compound & symmetry & system & theory & remark & result & lab value \\
\hline
wurtzite InAs & P6$_{3}$mc & lattice fixed to that of InP & r2SCAN meta-GGA & - & calculated energy band gap 0.56 eV & InAs (wurtzite, P63mc): band gap 0.48 eV (nanostructure, 10 K, polarized photocurrent spectroscopy) \\
YCrSnO5 & P-1 & - & PBE+U & - & volume per atom 15.4 Å³/atom & - \\
rhombohedral Li$_{7}$Ag$_{2}$N$_{3}$ & R-3m & - & PET-OMat-S (machine-learned potential) & - & volume per atom 11.8 Å³/atom & - \\
GeCrTe3 & - & sheet, +2.4% biaxial strain in its plane & HSE06 hybrid DFT & - & conduction band minimum below the vacuum level 4.44 eV & - \\
rhombohedral Sn$_{5}$S$_{2}$Se$_{3}$ & R-3m & -1% strain applied along the [100] axis & DFT (PBE) & - & mean ε$_{trans}$ 0.311 % & - \\
rhombohedral Ga$_{2}$InAl$_{2}$N$_{5}$ & R3m & biaxially strained by +2% in the (0001) plane, cell otherwise fixed & SevenNet-l3i5 (machine-learned potential) & - & elastic strain energy 12.94 meV/atom; mean in-plane stress (negative in compression) 10.06 GPa & - \\
orthorhombic Al$_{3}$P$_{2}$As & Imm2 & - & r2SCAN meta-GGA & - & calculated minimum direct band gap 1.920 eV & - \\
trigonal Hf$_{3}$S$_{2}$Se$_{3}$Te & P3m1 & - & rev-vdW-DF2 & - & formation enthalpy -1.45 eV/atom & - \\
orthorhombic SbSBr & Pnma & - & HSE06@PBE & - & calculated energy band gap 2.28 eV & band gap 2.2 eV (single crystal, photoconductivity spectrum) \\
Al2NP & P3m1 & +2% biaxial strain in the (0001) plane & r2SCAN meta-GGA & - & min. optical phonon freq. at Γ (imag. as negative) 157.9 cm⁻¹ & - \\
trigonal WReS$_{3}$Se & P3m1 & - & PBE+D3(BJ) & - & near-Fermi-level density of states (DOS, window half-width ≈ 0.4 eV) 0.438 states/eV per atom; spin polarisation of the electronic states near the Fermi level 9.04 %; maximum site-projected spin moment 0.278 Bohr magnetons & - \\
rhombohedral SrSc$_{2}$TiO$_{6}$ & R3 & - & DFT (PBE) & doubtful & hole effective mass (harmonic mean over directions) 2.344 m_e & - \\